Computed values

Q: What does DFT (PBE) give for SbOF [P-421m]?
A: The density is 5.53 g/cm³, the energy above competing phases is 90 meV/atom and the cohesive energy is 4.01 eV/atom.

Q: What does a study of an altermagnet's splitting in HSE06 (with r2SCAN+U's k-mesh correction) give for CdMnCl4 (cadmium manganese chloride) [Fdd2, No. 43]?
A: The mean altermagnetic splitting in HSE06 is 0.053 eV.

Task: estimate the r2SCAN+U+rVV10 result for ZnFeF5 (zinc iron fluoride) [C2/c, No. 15].
Answer: formation energy -2.56 eV per atom

Q: What does DFT (r2SCAN) give for NiAu(CN)3 [C2/m, No. 12]?
A: The largest atomic moment is 1.55 μB, the magnetisation is 0.00 T and the lead of parallel spins over the best other order is -17 meV per magnetic atom.

Q: What does r2SCAN+rVV10 give for Cr(IO3)3 [P63] (remark: the magnetic order is undecided)?
A: The largest atomic moment is 2.37 μB, the magnetisation is 0.19 T and the lead of parallel spins over the best other order is 0.0 meV per magnetic atom.

In the lab, NaGdS2 (R-3m) shows a saturation moment per atom of 1.8 μB (powder, 0.5 K, SQUID magnetometry).
Task: estimate the DFT (r2SCAN) result for NaGdS2 (sodium gadolinium sulfide) [R-3m, No. 166].
Answer: net magnetic moment 0.00 μB per atom

Q: What does r2SCAN+rVV10 give for CsK2BeCl5 (cesium potassium beryllium chloride) [I4/mcm, No. 140]?
A: The theoretical least direct gap is 5.86 eV.

Q: What does r2SCAN+rVV10 give for SrMgTe2 (strontium magnesium telluride) [P2_1/c, No. 14]?
A: The formation energy is -1.42 eV per atom.

When ZnSeO3(H2O) (monoclinic, P21/c) is measured, the density is 3.886 g/cm³ (calculated from lattice parameters, X-ray density).
Q: What does r2SCAN+D4 give for ZnSeO3·H2O [Ama2, No. 40]?
A: The density is 3.98 g/cm³ and the energy above competing phases is 8 meV/atom.

Experimentally, CaO (Fm-3m) has a band gap of 7.0 eV.
Task: estimate the hybrid DFT (HSE06) result for CsCl-type CaO.
Answer: theoretical band gap 4.48 eV

Task: estimate the r2SCAN+rVV10 result for Rb2LiInI6 [R-3].
Answer: formation energy -1.19 eV per atom

Q: What does DFT (r2SCAN) give for Ag3Cl2F4 [C2/m, No. 12]?
A: The density is 4.76 g/cm³, the energy above competing phases is 49 meV/atom and the cohesive energy is 2.65 eV/atom.

In experiments on NaAsS2 (P21/c), the band gap is 2.23 eV.
Task: estimate the DFT (r2SCAN) result for NaAsS2 [P2_1/c, No. 14].
Answer: theoretical band gap 1.55 eV

Q: What does DFT (r2SCAN) give for Ti3TaC4 (titanium tantalum carbide) [Pm-3m, No. 221]?
A: The formation energy is -0.96 eV per atom.

Q: What does r2SCAN+rVV10 give for RbMn(OH)4 [P-1, No. 2]?
A: The largest atomic moment is 3.30 μB, the magnetisation is 0.00 T and the lead of parallel spins over the best other order is -3.8 meV per magnetic atom.

Q: What does DFT (PBE) give for Na2HgSnS4 (sodium mercury tin sulfide) [Pmn2_1, No. 31]?
A: The net magnetic moment is 0.00 μB per atom.